r2SCAN run on InAl3Sb4 (space group I-42m, #121), -2% biaxial strain in the (100) plane finished: static dielectric constant = 12
HSE06 run on IrCu2Al4 (space group Cmmm, #65) finished: calculated Eg = 0.0 eV
LDA run on CsKSb2SSe3 (space group P1), -1.5% biaxial strain in the (001) plane finished: calculated direct band gap = 1.550 eV
HSE06 run on HfTiGe2O8 (space group I-4) finished: calculated direct band gap = 4.362 eV
r2SCAN run on LaBiAl2O6 (space group R3, #146), +3% biaxial strain in the (0001) plane, other dimensions held finished: static dielectric constant = 81
PBEsol run on OsRuAs4 (space group P2/m, #10) (remark: without LO-TO splitting) finished: maximum zone-center phonon frequency (no LO-TO splitting) = 315 cm^-1
r2SCAN run on AgInSn2 (space group P4/mmm, #123), +6.75% shear strain between [100] and [001] finished: average nearest-neighbour interatomic distance = 3.079 Å, shortest bond length from Ag to its first coordination sphere = 3.004 Å, longest center-to-vertex distance in the Ag coordination polyhedron = 3.305 Å
r2SCAN run on Zr2Co2Au (space group Immm, #71) finished: spin polarization near EF = -1.69 %, maximum site-projected spin moment = 0.950 Bohr magnetons
HISS run on Zr3Se4Te2 (space group P-3m1, #164), on the lattice of Sn3Se4Te2 finished: calculated Eg = 0.5 eV
r2SCAN run on wurtzite BP, +3% uniaxial strain along [11-20], other dimensions held finished: calculated direct band gap = 2.591 eV; vs expt.: BP (F-43m): smallest direct gap = 4.25 eV (film, photo- and electroreflectance)
N12 run on SrTeO4 (space group R-3m, #166) (remark: without LO-TO splitting) finished: maximum zone-center phonon frequency (no LO-TO splitting) = 710 cm^-1
r2SCAN run on Sc2GeC (space group R3m) finished: density ρ = 4.353 g cm⁻³, average nearest-neighbour interatomic distance = 2.446 Å, cell length a = 3.300 Å, unit-cell edge length c = 21.18 Å, average distance from the Sc site to its 3 nearest neighbors = 2.273 Å
HSE06 run on Na2MgZrTe4 (space group P2/m, #10) finished: calculated Eg = 0.7 eV
r2SCAN run on CuZnAs (space group P63mc, #186), +1.6% biaxial strain in the (11-20) plane (remark: without LO-TO splitting) finished: maximum zone-center phonon frequency (no LO-TO splitting) = 226 cm^-1
r2SCAN run on Ag2B2Te3Se (space group C2, #5) finished: E_form = 0.1 eV per atom
LDA run on BiSeBr (space group P63mc, #186), +0.75% biaxial strain in the (0001) plane finished: volume per atom = 30 Å³ per atom
PBEsol run on CaCu2Sn (space group R-3m, #166) finished: room-temperature resistivity = 19 μΩ·cm
r2SCAN run on Ba2CdF6 (space group Immm, #71) finished: volume per atom = 17 Å³ per atom
PET-OMAD-S (machine-learned potential) run on Rb3AuI2 (space group Immm, #71) finished: bulk elastic modulus = 11 GPa
PBEsol run on Si2Se3S (space group C2, #5) finished: bulk elastic modulus = 24 GPa
PBEsol run on MoB2 (space group I41/amd, #141) finished: elastic stiffness constant C33 = 537.5 GPa, elastic stiffness constant C44 = 185.8 GPa, ħω_p (directional average) = 7.164 eV, intraband plasma energy for polarisation parallel to the basal plane = 7.910 eV, Drude plasma energy ħω_p along the c axis = 5.370 eV, ρ × λ (directional average) = 6.381 10⁻¹⁶ Ω m²
r2SCAN run on RuW2N3 (space group Cm, #8), on the lattice of TiW2N3 finished: calculated Eg = 0.0 eV
LDA run on Hf2ZrS4Se2 (space group Cm, #8) finished: volume per atom = 22 Å³ per atom
TASK run on Zn2SeTe (space group R3m, #160), +1% biaxial strain in the (0001) plane finished: calculated direct band gap = 1.875 eV; vs expt.: unstrained ZnSe0.5Te0.5 (alloy, F-43m): band gap = 2.3 eV
r2SCAN+D3(BJ) run on LaLuO3 (space group P-6m2, #187) finished: lowest optical phonon frequency at Γ (imaginary shown as negative) = 82.99 cm^-1, ε∞ (isotropic average) = 3.446, long-wavelength refractive index n∞ averaged over polarisation directions = 1.856, optical anisotropy Δn (ne − no) = 0.242
LDA run on Ca2Rh3Ni (space group R-3m) (remark: doubtful: it includes the strain energy of another functional's geometry) finished: E_form = -0.4 eV per atom
HSEsol run on Mg2SeTe (space group R-3m, #166) finished: calculated Eg = 1.1 eV
r2SCAN run on Cd2Sn2P3Sb (space group C2, #5) finished: E_form = -0.1 eV per atom
CHGNet 0.3.0 (machine-learned potential) run on PbSnTe2 (space group R3m), -1.2% uniaxial strain along [1-100] finished: volume per atom = 34 Å³ per atom
r2SCAN run on Sr2SeTe (space group P4/mmm, #123) finished: cell length a = 4.604 Å, unit-cell edge length c = 6.512 Å, density ρ = 4.593 g cm⁻³, average nearest-neighbour interatomic distance = 3.255 Å, shortest interatomic distance involving Sr = 3.255 Å
PBEsol run on WC-type TaC, +1.12% shear strain between [11-20] and [1-100] finished: lowest optical phonon frequency at Γ (imaginary shown as negative) = 504.7 cm^-1
r2SCAN run on AgCu2InS4 (space group I-42m, #121) finished: E_form = -0.4 eV per atom